DFT results

1. zinc-blende hafnium monocarbide, (110) face, film thickness 3.6 Å: HSE06 theoretical minimum direct band gap 1.322 eV
2. α-vanadia (Pmmn, orthorhombic), (010) face, film thickness 5.8 Å: HSE06 theoretical minimum direct band gap 3.214 eV [measured: bulk V2O5 (Pmmn): smallest direct gap = 2.3 eV (powder, diffuse reflectance)]
3. chalcopyrite silver indium diselenide, (110) face, film thickness 8.6 Å: HSEsol theoretical minimum direct band gap 1.929 eV [measured: bulk AgInSe2 (I-42d): band gap = 1.18 eV]
4. wurtzite ZnO (P63mc), (10-10) surface, 11.2 Å film: HSEsol theoretical minimum direct band gap 2.420 eV [measured: bulk ZnO (P63mc): band gap = 3.2 eV (300 K)]
5. wurtzite CdS (P63mc): PW91 theoretical minimum direct band gap 1.046 eV [measured: band gap = 2.42 eV]
6. BiSbSeTe2 (R3m, rhombohedral), free-standing 2D crystal, 2L: HSE06 theoretical minimum direct band gap 0.697 eV
7. InGaAlAs3 (P3m1), (11-20) surface, 8.2 Å film: PBE+D4 theoretical minimum direct band gap 1.191 eV
8. wurtzite MgTe (P63mc), (10-10) surface, 12.0 Å film: PW91 theoretical minimum direct band gap 2.424 eV [measured: bulk MgTe (β, wurtzite, P63mc): band gap = 3.49 eV (direct)]
9. ZnSiCl6 (R-3, rhombohedral), (10-10) face, film thickness 5.3 Å: HSE06@PBE (remark: doubtful: the cells may differ in a second way, such as a distortion that only some of them made, so their differences needn't come from the stated change) theoretical minimum direct band gap 4.168 eV
10. wurtzite gallium(III) arsenide, (11-20) face, film thickness 4.1 Å: PBE theoretical minimum direct band gap 1.815 eV [measured: bulk GaAs (sphalerite, F-43m): band gap = 1.42 eV (298 K)]
11. AlGa3N4 (Cm, monoclinic): PBEsol theoretical minimum direct band gap 2.369 eV [measured: AlGa3N4 (alloy, P63mc): band gap = 3.95 eV (film, 106 nm, 300 K, spectroscopic ellipsometry)]
12. calcium acetylide-I (I4/mmm, tetragonal), (110) face, film thickness 16.2 Å: r2SCAN theoretical minimum direct band gap 1.936 eV